First-principles data

Crystal, Space group, System, Functional, Remark, Result, lab value
AgNb8, "I4/mmm, #139", -, r²SCAN, -, electronic density of states near the Fermi level (within about 0.2 eV) 0.931 states/eV per atom, -
Ba2PdSe, "R-3m, #166", -, r²SCAN, -, effective mass of electrons 0.32 mₑ, -
Au2NbV3, "P-1, #2", -, SevenNet-l3i5 (machine-learned potential), -, elastic-constant Debye temperature TD 246.9 K, -
HfNb2Se6, "P-31m, #162", -, vdW-DF-cx, -, volume per atom 22.0 Å³ per atom, -
NaCl-type strontium monoxide, -, -0.8% axial strain in the [111] direction, rigid-ion Morse (force field), -, volume per atom 17.0 Å³ per atom, unstrained SrO (Fm-3m): volume = 14.99 Å³/atom (diffraction)
Ba2O6SmZr, "C2/m, #12", -, PBEsol, doubtful: the gap is so narrow that the bands may be inverted, harmonic average of the effective mass of holes over crystal directions 5.528 mₑ, -
RbScTe2, "P6_3/mmc, #194", -, LDA, doubtful, static k value 16.4, -
chromium tetraboride, "Immm, #71", -, r²SCAN, -, ΔEf -0.26 eV/atom, -